In2SeS (space group Pmn21), (100) slab, film 6.1 angstroms in thickness
functional: DFT (PBEsol)
surface formation energy: 0.59 J/m2

Ta2W2TiC5 (space group I4/mmm), (110) slab, film 6.6 angstroms in thickness
functional: DFT (PBEsol)
avg. NN distance rNN: 2.103 Å
extent of the slab's atomic coordinates along the surface normal: 4.609 Å
minimum interatomic distance: 2.012 Å

FeCoPtNi (space group Pmm2), (110) surface, 6.3 Å film
functional: EAM (force field)
surface formation energy: 2.22 J/m2

rock salt SnSb, neutral Sb-on-Sn antisite defect (Sb_Sn), 32-atom supercell
functional: DFT (LDA)
electronic density of states near the Fermi level (within about 0.4 eV): 0.479 states/eV per atom

orthorhombic MnP, (001) slab, film 5.8 angstroms in thickness
functional: DFT (PBE)
surface formation energy: 1.95 J/m2

Ba4HfSnPb2O12 (space group I4/mmm)
functional: MACE-MPA-0+D3(BJ) (machine-learned potential)
remark: doubtful: the cell and its end members may not have kept one structure
excess enthalpy over a mechanical mixture of P4/mmm Ba2HfPbO6 and P4/mmm Ba2SnPbO6: -6.013 meV atom⁻¹

Sc2Y (space group R-3m), (11-20) surface, 5.0 Å film
functional: PET-OMAD-S (machine-learned potential)
surface formation energy: 1.12 J/m2

LaRhGe3 (space group I4mm), (100) slab, film 4.4 angstroms in thickness
functional: DFT (PBEsol)
work function Φ: 4.26 eV

In2Te2S (space group Cm)
functional: DFT (PBE)
formation energy from the elements: -0.36 eV/atom

HfSeTe (space group P3m1), 2D sheet, 5L
functional: DFT (PBE)
N(EF): 0.221 states/eV per atom

HfSiSe (space group P4/nmm), (100) slab, film 7.2 angstroms in thickness
functional: revTPSS
EA: 4.56 eV

HfSi (space group P63/mmc)
functional: PET-OMAD-S (machine-learned potential)
V/N: 19.4 Å³/atom
expt.: HfSi (Pnma): volume = 16.97 Å³/atom (diffraction)